[r2SCAN] NiCu2Sn4 (C2/m), +2% uniaxial strain along [001]: minimum optical phonon frequency ω_min at the Γ point (imaginary modes negative) = 72.81 cm-1
[PBEsol] BaSrHgP2 (Cmc21): theoretical minimum direct band gap = 0.426 eV
[PET-OMat-S (machine-learned potential)] ordered In0.5Ga0.5P (No. 160), at the lattice parameters of InGaAs2 (remark: without LO-TO splitting): ω_max(Γ) = 305 cm-1 [measured: unstrained In0.5Ga0.5P (alloy, F-43m): highest zone-centre phonon = 372 cm⁻¹ (infrared transmission)]
[r2SCAN] tetragonal perovskite strontium stannate: volume = 13.2 A^3/atom [measured: SrSnO3 (Pnma): volume = 13.13 Å³/atom (diffraction)]
[MACE-MPA-0 (machine-learned potential)] ordered K0.5Na0.5Mg0.25Zn0.75P (No. 42), +2% [100] uniaxial strain (remark: without LO-TO splitting): ω_max(Γ) = 310 cm-1
[HSE06] CsMgSbBr6 (P312), at 1.5 GPa: theoretical band gap Eg = 3.67 eV
[r2SCAN] Y2HfIn3 (No. 123), at the lattice parameters of Sc2HfIn3: room-temperature resistivity = 22.3 uOhm cm
[SCAN+rVV10] B20 RuGe (No. 198), -0.5% [110] uniaxial strain: theoretical band gap Eg = 0.19 eV [measured: unstrained RuGe (B20 cubic, P213): band gap = 0.15 eV (ceramic, electrical resistivity)]
[r2SCAN+D3(BJ)] Sb2SSe2 (C2/m): highest Gamma-point phonon wavenumber of the calculated cell = 224.9 cm-1
[PBEsol] Nb10SnPb (No. 12), -1.5% [100] uniaxial strain: electronic DOS in a window of about ±0.4 eV centered on the Fermi energy = 0.832 states/eV per atom, energy difference ΔE with respect to the unstrained lattice = 1.712 meV per atom, stress along the uniaxial loading direction (positive for tension) = -2.135 GPa
[EAM (force field)] Ti2W5 (No. 166): Voigt–Reuss–Hill shear modulus = 113.0 GPa, E_Hill = 289.5 GPa, single-crystal elastic constant C11 = 385.7 GPa, single-crystal elastic constant C12 = 147.6 GPa, single-crystal elastic constant C13 = 129.8 GPa, single-crystal elastic constant C33 = 394.2 GPa
[TM] Rb2SrCd2S4 (No. 12) (remark: doubtful): orientationally averaged effective hole mass (harmonic average) = 1.151 m_e
[PBEsol] NdRh2Pt3 (No. 65) (remark: doubtful): electronic DOS in a window of about ±0.4 eV centered on the Fermi energy = 1.607 states/eV per atom
[PBEsol] Na3Pd (I4/mmm): volume = 22.6 A^3/atom
[MACE-MPA-0+D3(BJ) (machine-learned potential)] body-centered cubic sulfur hexafluoride, 8 GPa: volume = 11.7 A^3/atom [measured: SF6 (C2/m) at ambient pressure: volume = 12.64 Å³/atom (diffraction)]
[PBEsol] ordered Cd0.5Hg0.25Zn0.25Te (No. 38) (remark: doubtful: the gap is so narrow that the bands may be inverted): electron band mass = 0.03 m_e
[r2SCAN] Lu2AlSi2 (Immm), on the lattice of Hf2AlSi2: average nearest-neighbor distance = 2.541 angstrom, avg. NN distance at the Lu site (15 neighbors) = 3.068 angstrom
[PBEsol] ScBiS3 (R3c): electron band mass = 0.70 m_e
[r2SCAN] Ti2RuPdGa2 (No. 187), 12 GPa (remark: without LO-TO splitting): ω_max(Γ) = 339 cm-1
[r2SCAN+D3(BJ)] AgHS (No. 39), (100)-plane biaxial strain: +1.5%, cell clamped out of plane (remark: doubtful: it relaxed to a cell whose proportions differ from the given one's by over 8%): energy difference ΔE with respect to the unstrained lattice = 1.270 meV per atom, mean in-plane stress σ∥ (positive = tensile) = 0.723 GPa
[PBEsol] B5PAsSb3 (No. 160) (remark: without LO-TO splitting): ω_max(Γ) = 753 cm-1
[r2SCAN] ZnTe (F-43m), +4.5% shear strain between [001] and [110]: energy difference ΔE with respect to the unstrained lattice = 6.085 meV per atom, shear stress component = 1.516 GPa
[PBEsol] NbMoB2 (Pmc21) (remark: without LO-TO splitting): ω_max(Γ) = 665 cm-1
[WC] CdPb2S3 (No. 71), (001)-plane biaxial strain: +1.6%, cell clamped out of plane: energy difference ΔE with respect to the unstrained lattice = 5.746 meV per atom, mean in-plane stress σ∥ (positive = tensile) = 2.287 GPa
[r2SCAN+rVV10] ZrRuCo2C (P4/mmm): theoretical band gap Eg = 0.00 eV
[PET-MAD-S 1.6 (machine-learned potential)] CsAgSnCl6 (No. 149) (remark: without LO-TO splitting): ω_max(Γ) = 297 cm-1
[r2SCAN+D4] Cs2AgAs (No. 63): minimum optical phonon frequency ω_min at the Γ point (imaginary modes negative) = 38.47 cm-1, mean electronic dielectric constant ε∞ = 6.231, static refractive index n(0) averaged over directions = 2.496
[HSE12s] wolframite-type nickel molybdate, ε_biax = -1% in the (010) plane (remark: not the ground state): net magnetization = 0.33 μ_B/atom
[HSE12] ordered Cd0.6Hg0.4Se (No. 119), -1% [100] uniaxial strain: theoretical minimum direct band gap = 0.963 eV, energy difference ΔE with respect to the unstrained lattice = 0.439 meV per atom, stress along the uniaxial loading direction (positive for tension) = -0.483 GPa
[HSE06] CdZn4S3Te2 (R3m), at 2 GPa (remark: without LO-TO splitting): ω_max(Γ) = 343 cm-1
[HSE06] ordered Mg2In0.5Ga0.5NbN4 (No. 6): theoretical band gap Eg = 3.98 eV
[PET-OMat-S (machine-learned potential)] CaLaPd2As2 (No. 164), +3.6% [11-20] uniaxial strain (remark: without LO-TO splitting): ω_max(Γ) = 201 cm-1